DFT results

PET-MAD-S 1.6 (machine-learned potential) gives ordered PdSe0.5S0.5 [P42, #77] a Hill-averaged shear modulus GH of 27.34 GPa, a Young's modulus E in the Hill approximation of 76.03 GPa, a largest normal-mode wavenumber at the simulation cell's Brillouin-zone center of 345.2 cm-1, an alloy formation enthalpy from the P42/m parent compounds PdSe and PdS of 20.96 meV per atom, a ν (Hill average) of 0.390 and a polycrystalline longitudinal sound velocity of 4.588 km s⁻¹. DFT-PBEsol gives the (100) surface of Ba3Sr [C2/m] (15.3 Å film) a surface energy per unit area of 0.36 J m-2. PET-MAD-S 1.6 (machine-learned potential) gives YPo [Fm-3m, #225] an atomic volume of 31.7 Å^3/atom. In the lab, it shows a volume of 30.53 Å³/atom (diffraction). DFT-r2SCAN gives the Pb_In defect (site 4 of 5) in In5AlAs3Sb3 [Pm, #6] (1/10 substitution) a unit cell dimension a of 7.710 Å, a lattice parameter b of 4.459 Å, a lattice parameter c of 10.92 Å, a ⟨d⟩ from the doped site to its 4 NNs of 2.855 Å and a per-atom volume change ΔV/V0 of 1.840 %. r²SCAN+D3(BJ)-ATM gives the Ra_K defect (site 2 of 2) in K2NaSbCl6 [R3, #146] (1/8 substitution) a ΔE_sub of -0.53 eV. DFT-r2SCAN gives a neutral O interstitial in Tl4ZrTe4 [C2/m] (27-atom cell) a theoretical max. energy gap near EF of 1.178 eV and a theoretical electronic gap between occupied and empty levels of 1.178 eV. HISS+SOC predicts that the (110) surface plane of CaYAuSn [F-43m, #216] (5.2 Å thick layer) has a theoretical minimum direct band gap of 0.551 eV. BEEF-vdW predicts that a (110) film of Ta5Mo4Co (about 9 Å thick, with Pt for the outermost Co) has a DOS within ~0.2 eV of EF of 0.744 states/eV per atom.